DFT results

crystal; space group; case; theory; remark; average volume per atom [A^3/atom]; expt.
AgHg2InTe4; I-42m; -; vdW-DF2; -; 39.8; -
RhSnTi; P6_3/mmc; -; GGA-PBEsol; -; 16.4; -
RbCdBiF6; P312; -; GGA-PBEsol; -; 20.7; -
CaN2Ti; Pmmn; -; PET-OMAD-S (machine-learned potential); -; 13.0; volume = 13.41 Å³/atom (293 K, diffraction)
AuAgCu2; P4/mmm; -; EAM (force field); -; 14.6; -
β-BaF6Zr; -; -1.5% biaxial strain in the (001) plane; mBEEF; -; 15.1; unstrained BaF6Zr (Cmme): volume = 15.02 Å³/atom (293 K, diffraction)
CeNaSe2; R-3m; -; HSE; -; 28.0; -
ordered CdSe0.4Te0.6; R3m; -; AM05; -; 32.3; -
CuGa2Pd2Sc; P-3m1; -; r2SCAN+D3(BJ); -; 15.2; -
ordered Hf0.25Zr0.75O2; Pmm2; -; r²SCAN; -; 21.0; -
TeZn; P6_422; +0.75% uniaxial strain along [0001]; PET-MAD-S 1.6 (machine-learned potential); -; 26.0; unstrained TeZn (F-43m): volume = 28.22 Å³/atom (diffraction)
CsTlIn2Cl4; P2/m; -; vdW-DF2; -; 38.0; -
β-BeO; -; +1% biaxial strain in the (110) plane; Tersoff (force field); -; 8.1; unstrained BeO (P42/mnm): volume = 6.97 Å³/atom (diffraction)
B2MoTa; Amm2; -; HSE03; -; 10.7; -
Au2Cu3Sn; C2/m; -3% biaxial strain in the (010) plane; LDA; doubtful: it relaxed to a cell whose proportions differ from the given one's by over 8%; 14.7; -
INZn2; P6_3/mmc; at 0.5 GPa; CHGNet 0.3.0 (machine-learned potential); -; 17.4; -
alpha-Cr2Ti; -; +1.5% biaxial strain in the (001) plane; r²SCAN; -; 13.4; unstrained Cr2Ti (P63/mmc): volume = 14.05 Å³/atom (diffraction)
O2Si; C2; -1.5% uniaxial strain along [100]; GGA-PBEsol; -; 17.1; unstrained O2Si (P3221): volume = 12.54 Å³/atom (diffraction)
NbAu2; P6/mmm; at 8 GPa; GGA-PBEsol; -; 16.2; NbAu2 (P6/mmm) at ambient pressure: volume = 16.89 Å³/atom (diffraction)
CuSn4; Ccce; -2% uniaxial strain along [010]; r²SCAN; -; 23.7; -
TeSePtS6; Cm; -; PET-OMat-S+D3(BJ) (machine-learned potential); -; 21.4; -
TaNbCu3In3; P4mm; -; HSE; -; 17.2; -
Al3PtTiW; Amm2; -; r²SCAN; -; 15.0; -
SbSeZr; Immm; -; LDA; -; 22.3; -